DFT results

formula; symmetry; case; method; remark; computed E_g^dir [eV]; experiment
Cd3Zn2S5; R3m; +1% uniaxial strain along [11-20]; LDA; -; 0.849; -
orthorhombic ZnCdSeTe; Pmm2; -2% [010] uniaxial strain; HSEsol; -; 1.427; -
trigonal SnZnSeTe; P3m1; -; WC; -; 1.166; -
hexagonal zinc telluride; P6_3mc; [0001] axis strained by +1%, remaining dimensions unchanged; r2SCANh; -; 2.445; unstrained ZnTe (cubic, F-43m): band gap 2.26 eV (300 K)
t-hafnium oxide; -; -1% (001) biaxial strain; PBE; -; 4.785; unstrained HfO2 (phase not stated): smallest direct gap 5.9 eV
tetragonal NaMgAs; P4/nmm; -1.5% (001) biaxial strain; GW (G₀W₀@PBE); -; 1.750; -
hexagonal diamond Si; P63/mmc; -1.5% biaxial strain in the (0001) plane; PBEsol; -; 1.226; unstrained Si (phase not stated): smallest direct gap 3.45 eV (5 K, at Γ point)
monoclinic CaLuScTe2Se2; P2/m; -; revPBE; -; 0.563; -
Mo4S6TeSe; -; ultrathin sheet, +3% in-plane biaxial strain; HSE06; -; 1.804; -
wurtzite AlSb; P63mc; +4.5% shear strain between [1-100] and [0001]; GW (G₀W₀@PBE); -; 1.534; unstrained AlSb (F-43m): smallest direct gap 2.3 eV
trigonal Hf3Zr2S3Se7; P3m1; (0001) plane strained biaxially by +1.5%, remaining dimensions unchanged; r2SCAN+D3(BJ); -; 1.398; -
monoclinic Ga3AlP3As; Cm; +3% (010) biaxial strain; PBEsol; -; 1.003; -
GaAl2P3; I-4m2; -; HSE06@PBE; -; 2.594; -
hexagonal CsBa2PI2; P-6m2; [0001], [11-20] shear strain component = +1.12%; B3LYP; -; 2.388; -
2H-copper gallium oxide; -; -; PBE0; -; 4.265; CuGaO2 (Pna21): band gap 1.47 eV (powder, diffuse reflectance absorption edge)
tetragonal yttrium niobate; P-4m2; -; PBE0; -; 4.267; YNbO4 (monoclinic fergusonite, C2/c): band gap 4.56 eV (powder, 300 K, diffuse reflectance)
β-quartz germanium dioxide; -; 4 GPa; PBE0@PBE; -; 6.274; GeO2 (rutile, P42/mnm) at ambient pressure: optical gap 5.35 eV (direct-allowed transition)
cubic strontium gallium tantalate; Fm-3m; -; HSE06; -; 5.537; -
rhombohedral KBiTe2; R-3m; +1.6% (0001) biaxial strain; PBE; -; 1.152; -
AuCu2Cl3; P3m1; -; HSE03; -; 1.164; -
rhombohedral Li2NbBiO6; R3; -; HSE06@PBE; -; 3.026; -
GaInAl2N4; P4/mmm; at 2 GPa; PBEsol; -; 2.363; -
orthorhombic LiTaTeO6; Imma; -; PBEsol; -; 2.947; -
trigonal Ge2SbBiTe5; P3m1; -; HSE06; -; 0.686; -
tetragonal Cs2PbSnI6; P4/m; -; RPBE; -; 1.146; CsPb0.5Sn0.5I3 (alloy, Pnma): band gap 1.34 eV (film, optical absorption)
monoclinic GeCO4; C2; in the unit cell of SiCO4; PBE; -; 4.238; -
zinc-blende gallium nitride; F-43m; -; PBE; -; 1.542; band gap 3.3 eV (zincblende, 0 K)
rutile MgF2; P42/mnm; -; PBE; -; 6.852; band gap 12.2 eV
rhombohedral silver nitrate; R3m; -; PBEsol+D3(BJ); -; 2.111; -
tetragonal Cs2LiGaCl6; P4/mmm; -; PBEsol; doubtful; 0.971; -
elpasolite-type Cs2AgInF6; -; -; HSE06@PBE; -; 3.981; -
MgCdSn2S4; Amm2; -; PBE; -; 1.870; -